With r2SCAN0, we obtain for ferroelectric LiTaO3 (space group R3c, No. 161) a mean atomic volume of 10.3 A^3/atom. In experiments on it, the volume is 10.57 Å³/atom (293 K, diffraction).
Calculations on Zn2MoO4(SeO3) (space group P21, No. 4) (at the r²SCAN equilibrium geometry) with QSGW with the vertex yield a calculated minimum direct band gap of 7.03 eV.